Compound; Symmetry; Case; Functional; Remark; Result; observed
SrCu2Te2; I4/mmm; -; r2SCAN meta-GGA; -; atomic volume 24.5 Å³/atom; -
Ba2GaTaO6; Fm-3m; -; BLYP; doubtful: it includes the strain energy of another functional's geometry; ΔHf -2.83 eV atom⁻¹; -
CuAs3O8; C2/m; -; DFT (PBEsol); -; computed band gap 0.00 eV; -
Ba2LaTaO6; C2/m; -; DFT (PBEsol); without LO-TO splitting; maximum zone-center phonon frequency (no LO-TO splitting) 771 cm^-1; -
MoRhAg; Imm2; -; DFT (PBEsol); -; "D_calc 11.42 g/cm3; average nearest-neighbour interatomic distance 2.702 Å; unit-cell parameter a 2.764 Å; b 3.877 Å; c-axis lattice parameter 8.320 Å; average of the 12 shortest interatomic distances from the Ag site 2.770 Å"; -
PtPdTe3S; P3m1; -; HSE06+D3(BJ); -; average DOS within approximately ±0.2 eV of the Fermi level 0.296 states/eV per atom; -
Zr2TiNb6; Fmmm; -; r2SCAN meta-GGA; -; "D_calc 7.632 g/cm3; average nearest-neighbour interatomic distance 2.816 Å; unit-cell parameter a 4.739 Å; b 10.13 Å; c-axis lattice parameter 14.28 Å; mean Ti–neighbor distance (14 nearest neighbors) 3.112 Å"; -
Ga4Al2As5P; Cm; -; r2SCAN meta-GGA; -; static εr 11.7; -
Ga4AlN2As3; R3m; +1% biaxial strain in the (0001) plane; HSE06 hybrid DFT; -; "average DOS within approximately ±0.2 eV of the Fermi level 0.068 states/eV per atom; energy difference ΔE with respect to the unstrained lattice 1.990 meV atom⁻¹; average in-plane normal stress (+ tensile, − compressive) 1.767 GPa"; -
Zr2VSi2; P4/mbm; on the lattice of Nb2VSi2; DFT (PBEsol); -; average DOS within approximately ±0.2 eV of the Fermi level 0.500 states/eV per atom; -
Pb2ZnO2Cl2; C2/m; -; rVV10; -; computed band gap 2.39 eV; -
ZrNiSn; P63mc; -; HSE06 hybrid DFT; -; computed band gap 0.00 eV; ZrNiSn (half-Heusler, F-43m): band gap 0.5 eV (single crystal, angle-resolved photoemission spectroscopy)
ZnGeO3; Amm2; -; r2SCAN+D3(BJ)-ATM; -; static εr 6.5; -
RbFeIrAs2; I-4m2; -; HSE06 hybrid DFT; -; net magnetic moment μ 0.52 μB/atom; -
In5GaAsPSb4; Cm; -; r2SCAN meta-GGA; -; "shortest Sb–neighbor distance in the first coordination shell 2.656 Å; largest Sb–ligand distance in the first coordination shell 2.859 Å"; -
ordered CsBr0.75I0.25; Cmmm; -; evGW@r2SCAN; -; computed direct gap Eg,dir 7.178 eV; -